formula  space group  system  method  result  experiment
cubic SnSrO₃  Pm3̄m  under 20 GPa  DFT-r2SCAN  volume per atom 12.2 Å^3/atom  SnSrO3 (Pnma) at ambient pressure: volume 13.13 Å³/atom (diffraction)
LaLu2AlO6  P3m1  -  LAK  me* 0.52 m_e  -
tetragonal TmNaO₂  I4₁/amd  +1.5% biaxial strain parallel to (001)  MACE-MPA-0 (machine-learned potential)  volume per atom 13.6 Å^3/atom  -
tetragonal VO₂  I4₁/amd  under 3 GPa  DFT-PBE  volume per atom 10.8 Å^3/atom  VO2 (P21/c) at ambient pressure: volume 9.84 Å³/atom (diffraction)
hexagonal Ru₆GeSi₂  P6̄2m  -  MACE-MPA-0 (machine-learned potential)  volume per atom 13.9 Å^3/atom  -
monoclinic Ru₃TiO₈  C2/m  -  GFN1-xTB (tight binding)  G_Hill 59.51 GPa; Young's modulus E in the Hill approximation 158.5 GPa; Voigt-Reuss-Hill Poisson ratio ν_VRH 0.332; polycrystalline longitudinal sound velocity 6.027 km s⁻¹; transverse elastic wave velocity in the polycrystal 3.023 km s⁻¹; Debye temperature (elastic) 465.8 K  -
orthorhombic Zr₂PbSrO₆  Amm2  -  BLYP  hole effective mass (harmonic mean over directions) 0.740 m_e  -
orthorhombic TiSnO₃  Amm2  -  DFT-PBEsol  distance from tin to the furthest atom in its first coordination sphere 2.479 Å  -